Task: estimate the r2SCAN+U result for MnNbO4 (space group I41md).
Answer: computed smallest direct gap 1.41 eV

Q: What does HSE give for CsLiMgI4 (space group I222, no. 23)?
A: The computed smallest direct gap is 5.03 eV.

Task: estimate the HSEsol result for RbLuHfO4 (space group Pbcm).
Answer: computed smallest direct gap 5.51 eV, computed band gap with SOC 5.35 eV, density ρ 6.71 g/cm^3 and energy above the convex hull of competing phases 34 meV/atom

Q: What does HSE give for Ni2ZrS4 (space group I41/a)?
A: The computed smallest direct gap is 1.29 eV.

Q: What does HSE give for Na2GeTeO6 (space group P-31c, no. 163)?
A: The computed smallest direct gap is 5.04 eV, the density ρ is 4.73 g/cm^3 and the energy above the convex hull of competing phases is -49 meV/atom.

Task: estimate the HSE result for RbInSn2Br6 (space group Pmc21, no. 26).
Answer: computed smallest direct gap 2.04 eV

Q: What does HSE give for AlOF (space group Pmn21, no. 31)?
A: The computed smallest direct gap is 6.47 eV.

Q: What does HSE give for MgZnGeSe4 (space group I-4, no. 82)?
A: The computed smallest direct gap is 2.89 eV.

Q: What does HSE give for LiBa4SbSe3 (space group P63/mmc, no. 194)?
A: The computed smallest direct gap is 2.12 eV.

Q: What does r²SCAN give for Rb2AgO2 (space group Immm, no. 71)?
A: The computed smallest direct gap is 0.61 eV.

Q: What does HSE give for CeNiGe (space group P63/mmc)?
A: The computed smallest direct gap is 0.54 eV.

Task: estimate the HSE06+D3 result for Tl2Hg3S4 (space group C2/c).
Answer: computed smallest direct gap 2.35 eV, computed band gap with SOC 2.16 eV, density ρ 8.53 g/cm^3 and energy above the convex hull of competing phases -9 meV/atom
Experiment gives Tl2Hg3S4 (C2/c) an optical gap of 2.05 eV (at an unstated temperature).